Calculated properties

Measurements on KSb (P21/c) find a = 7.156, b = 6.917, c = 13.355 Å (diffraction, on the paper's own axes). Calculations on KSb in P2<sub>1</sub>/c, no. 14 with SCAN yield an a-axis length of 7.190 Å, a lattice parameter b of 6.971 Å, a lattice constant c of 13.413 Å and a β of 114.93 degrees.
In the lab, Na2O2 (P-62m) shows a = 6.22, c = 4.47 Å (hexagonal). Calculations on Na2O2 in P-62m with HSE06+D3 yield an a-axis length of 6.064 Å and a lattice constant c of 4.364 Å.
Experimentally, LiCrGe2O6 (P21/c) has a = 9.792, b = 8.715, c = 5.335 Å (monoclinic pyroxene, low-temperature, 2 K, neutron powder diffraction, on the paper's own axes). Calculations on LiCrGe2O6 in P21/c with B3LYP yield an a-axis length of 9.586 Å, a lattice parameter b of 8.839 Å, a lattice constant c of 5.417 Å and a β of 102.77 degrees.
When I (Cmce) is measured, a = 7.258, b = 4.783, c = 9.824 Å (293 K, selected crystallographic value, on the paper's own axes). With AM05, we obtain for orthorhombic I in Cmce (remark: it relaxed far from the starting structure) an a-axis length of 17.070 Å, a lattice parameter b of 4.486 Å and a lattice constant c of 9.757 Å.
Measurements on CsO12Se2Ta3 (P-3m1) find a = 5.515, c = 10.571 Å (293 K, diffraction). Calculations on CsO<sub>12</sub>Se<sub>2</sub>Ta<sub>3</sub> in P-3m1, no. 164 with MS2 yield an a-axis length of 5.539 Å and a lattice constant c of 10.774 Å.
Measurements on CuCl (F-43m) find a = 5.41 Å (zincblende (B3), 298 K). Calculations on nantokite (copper(I) chloride) with r²SCAN+D3 yield an a-axis length of 5.321 Å.
Measurements on Sc (P63/mmc) find a = 3.31, c = 5.25 Å (hcp (A3)). With rVV10, we obtain for α-scandium an a-axis length of 3.306 Å and a lattice constant c of 5.139 Å.
Experimentally, CdCO3 (R-3c) has a = 4.92, c = 16.296 Å (X-ray powder diffraction). Calculations on otavite (cadmium carbonate) with vdW-DF2 yield an a-axis length of 5.067 Å and a lattice constant c of 16.705 Å.
Experimentally, InTe (Fm-3m) has a = 6.154 Å. With r²SCAN+rVV10, we obtain for InTe in Fm-3m an a-axis length of 6.190 Å.
In the lab, Bi12SiO20 (I23) shows a = 10.104 Å (sillenite, single crystal). With optB88-vdW, we obtain for sillenite-type bismuth silicon oxide an a-axis length of 10.179 Å.
Experiment gives Tb3Fe5O12 (Ia-3d) a = 12.45 Å (garnet). Calculations on terbium iron garnet in Ia-3d, no. 230 with BLYP yield an a-axis length of 12.585 Å.
Experimentally, AgGaSe2 (I-42d) has a = 5.985, c = 10.9 Å (chalcopyrite, 298 K). Calculations on chalcopyrite AgGaSe2 in I-42d with BEEF-vdW yield an a-axis length of 6.144 Å and a lattice constant c of 11.247 Å.
In the lab, CrBr3 (R-3) shows a = 6.308 Å (BiI3 type). With vdW-DF3-opt2, we obtain for rhombohedral chromium tribromide an a-axis length of 6.308 Å and a lattice constant c of 18.094 Å.
Experiment gives Cr3Ir (Pm-3n) a = 4.668 Å (A15). With r²SCANh, we obtain for A15 Cr<sub>3</sub>Ir an a-axis length of 4.810 Å.
When Cu2O5S2Sc2Sr3 (I4/mmm) is measured, a = 4.076, c = 25.985 Å (diffraction). Calculations on Cu<sub>2</sub>O<sub>5</sub>S<sub>2</sub>Sc<sub>2</sub>Sr<sub>3</sub> in I4/mmm, no. 139 with RPBE yield an a-axis length of 4.128 Å and a lattice constant c of 26.652 Å.
In experiments on LiH (Fm-3m), a = 4.085 Å (rock salt, X-ray diffraction). With MS2, we obtain for LiH in Fm-3m an a-axis length of 3.965 Å.
Measurements on ReB2 (P63/mmc) find a = 2.9, c = 7.478 Å (hexagonal, powder). Calculations on hexagonal rhenium diboride with HSEsol yield an a-axis length of 2.876 Å and a lattice constant c of 7.420 Å.
In the lab, BaCuFSe (P4/nmm) shows a = 4.239, c = 9.122 Å. Calculations on BaCuFSe in P4/nmm, no. 129 with rev-vdW-DF2 yield an a-axis length of 4.226 Å and a lattice constant c of 9.080 Å.
When Ca2MgSi2O7 (P-421m) is measured, a = 7.86, c = 5.024 Å (diffraction). Calculations on dicalcium magnesium disilicate in P-42<sub>1</sub>m, no. 113 with PBE+D3 yield an a-axis length of 7.832 Å and a lattice constant c of 4.997 Å.
In experiments on CuInS2 (I-42d), a = 5.523, c = 11.12 Å. With RPBE, we obtain for chalcopyrite copper indium sulfide an a-axis length of 5.647 Å and a lattice constant c of 11.376 Å.
As measured, Ir2Lu (Fd-3m) has a = 7.46 Å (diffraction). Calculations on C15 Ir<sub>2</sub>Lu with LAK yield an a-axis length of 7.524 Å.
Experiment gives Sr2CuO2Cl2 (I4/mmm) a = 3.972, c = 15.613 Å (K2NiF4-type body-centred tetragonal, 300 K, neutron diffraction). Calculations on strontium copper oxychloride in I4/mmm, no. 139 with DFT-PBE yield an a-axis length of 3.982 Å and a lattice constant c of 16.212 Å.
Experiment gives Sb2S3 (Pnma) a = 11.311, b = 3.836, c = 11.227 Å (300 K, powder XRD, on the paper's own axes). With PBE+D3, we obtain for stibnite antimony trisulfide in Pnma, no. 62 an a-axis length of 11.161 Å, a lattice parameter b of 3.845 Å and a lattice constant c of 10.944 Å.
When NbO6Sr2Yb (P21/c) is measured, a = 5.79, b = 5.817 Å (295 K, neutron powder diffraction, on the paper's own axes). With r²SCAN+D4, we obtain for monoclinic double perovskite NbO<sub>6</sub>Sr<sub>2</sub>Yb an a-axis length of 5.776 Å, a lattice parameter b of 5.822 Å, a lattice constant c of 9.992 Å and a β of 125.10 degrees.